Computed values

SevenNet-0 (machine-learned potential) predicts that Ga2S2Te in I41md, No. 109 has a mean atomic volume of 27 Å³ per atom.
SevenNet-l3i5 (machine-learned potential) gives SrMgPt4Sn2 in R-3m, No. 166 a mean atomic volume of 21 Å³ per atom.
MACE-MPA-0 (machine-learned potential) gives LiO4Cl in P42/nmc, No. 137 a mean atomic volume of 16 Å³ per atom. In experiments on LiO4Cl (Pnma), the volume is 11.91 Å³/atom (173 K, diffraction).
mBEEF predicts that Li2CaAg2As2 in R-3m, No. 166 has a mean atomic volume of 19 Å³ per atom.
rev-vdW-DF2 gives Hf2PtSe3Te3 in Cm, No. 8 (-0.8% uniaxial strain along [100]) a mean atomic volume of 26 Å³ per atom.
DFT (PBEsol) gives AuNi3Sn3 in Cm a mean atomic volume of 17 Å³ per atom.
DFT (PBEsol) gives ScHfCoZn in P4mm, No. 99 (spins alternating (001) planes) a mean atomic volume of 16 Å³ per atom.
DFT (PBEsol) predicts that Fe4Co2PdNi in P4mm, No. 99 (+1% uniaxial strain along [110]) has a mean atomic volume of 12 Å³ per atom.
hybrid DFT (HSE06) predicts that GaSiGe2C3N in Pm has a mean atomic volume of 11 Å³ per atom.
DFT (PBEsol) gives In3GaSb4 in R-3m a mean atomic volume of 26 Å³ per atom.
r2SCAN+D3(BJ) gives C6Cl2N4S2 in P21/c, No. 14 (at 2 GPa) a mean atomic volume of 14 Å³ per atom. In experiments on C6Cl2N4S2 (P21/c) at ambient pressure, the volume is 15.53 Å³/atom (293 K, diffraction).
DFT (r2SCAN) predicts that Sr2CuSO6 in I4/m, No. 87 has a mean atomic volume of 11 Å³ per atom.
PET-OMat-S (machine-learned potential) gives Ti6AlGa2N3 in C2/m, No. 12 (C2/m order with 67% unlike pairs) a mean atomic volume of 13 Å³ per atom.
BEEF-vdW gives alpha-cristobalite germanium dioxide a mean atomic volume of 15 Å³ per atom. Measurements on GeO2 (P42/mnm) find a volume of 9.20 Å³/atom (diffraction).
HSE06+D3(BJ) gives C4H20B4Cl2N2O6 in P-1, No. 2 (at 3 GPa) a mean atomic volume of 8 Å³ per atom.
MACE-MPA-0 (machine-learned potential) gives MgLaAlO4 in Aem2 a mean atomic volume of 14 Å³ per atom.
MEAM (force field) gives Fe2Mn in P-3m1, No. 164 a mean atomic volume of 12 Å³ per atom.
hybrid DFT (HSE06) predicts that NiPbF6 in R-3 has a mean atomic volume of 14 Å³ per atom. In the lab, it shows a volume of 13.71 Å³/atom (diffraction).
hybrid DFT (HSE06) predicts that PbCd3S4 in Pm, No. 6 has a mean atomic volume of 28 Å³ per atom.
DFT (PBEsol) gives BaCuPO4 in I-4, No. 82 a mean atomic volume of 16 Å³ per atom.
DFT (PBEsol) predicts that Cu4Cd2SiGeS8 in Amm2, No. 38 has a mean atomic volume of 19 Å³ per atom.
MACE-MPA-0 (machine-learned potential) gives Ta6NbMo5 in Immm a mean atomic volume of 17 Å³ per atom.
DFT (r2SCAN) gives MnFe5CoGe in P2/m, No. 10 (+1% biaxial strain in the (100) plane) a mean atomic volume of 12 Å³ per atom.
DFT (PBEsol) predicts that Ta2Co3NiSi6 in R3m has a mean atomic volume of 14 Å³ per atom.